Computed values

At the rigid-ion Morse (force field) level, MgZnO2 (P4mm) shows a volume of 9 Å³/atom.
At the DFT (r2SCAN) level, tetragonal dimolybdenum nitride shows a density of states within about 0.2 eV of the Fermi level of 0.670 states/eV per atom.
At the PET-OMat-S (machine-learned potential) level, Ga<sub>3</sub>Al<sub>2</sub>Sb<sub>3</sub>Bi<sub>2</sub> (R3m, No. 160) (-1% biaxial strain in the (0001) plane) shows an energy relative to the unstrained cell of 1.837 meV/atom and a mean in-plane stress, positive in tension of -0.951 GPa.
According to r2SCAN+D3(BJ), zinc-blende cadmium telluride (+0.75% biaxial strain in the (001) plane) has a calculated band gap of 1.2 eV. In experiments on unstrained CdTe (F-43m), the band gap is 1.5 eV (bulk).
At the DFT (r2SCAN) level, orthorhombic lanthanum yttrium oxide (Pnma, No. 62) (started as Pna21) shows a volume of 15 Å³/atom.
At the PBE0@PBE level, In2AlAs3 (Imm2) shows a calculated band gap of 1.6 eV.
According to r2SCANh, Ag<sub>2</sub>InGaO<sub>4</sub> (P2/m, No. 10) has a calculated smallest direct gap of 1.633 eV.
At the DFT-PBEsol level, YMn2Al3 (P6/mmm) shows a density of states within about 0.4 eV of the Fermi level of 0.815 states/eV per atom, a spin polarisation near the Fermi level of -27.27 % and a largest spin moment on one atom of 2.460 μB.
At the DFT (r2SCAN) level, Li4TiFe3O8 (C2/m) shows a calculated gap between filled and empty bands at the mesh's k-points, which can be wider than the band gap (0 if under 0.1 eV) of 0.00 eV.
At the DFT-PBE level, LaScO3 (P3m1) shows a volume of 14 Å³/atom. Measurements on LaScO3 (Pnma) find a volume of 13.31 Å³/atom (diffraction).
At the DFT-PBE level, YGaAlN<sub>3</sub> (Cm, No. 8) (+3% uniaxial strain along [100]) (remark: doubtful) shows a hole mass (harmonic mean over directions) of 1.978 m_e.
At the DFT-PBE level, In<sub>3</sub>P<sub>2</sub>As (P3m1, No. 156) shows a volume of 27 Å³/atom.
At the MACE-MPA-0 (machine-learned potential) level, CdZnSe<sub>2</sub> (P-4m2, No. 115) shows a volume of 27 Å³/atom.
At the DFT-PBE level, CGeSi6 (P3m1) shows a formation energy of 0.3 eV/atom.
At the LAK level, a sheet of In2SeS (+1% biaxial strain in its plane) (remark: doubtful) shows an ionization energy of 6.5 eV.
At the DFT (LDA) level, an atomically thin sheet of Zn<sub>2</sub>NBr shows a lowest optical phonon at the zone centre (negative if imaginary) of 75.72 cm⁻¹.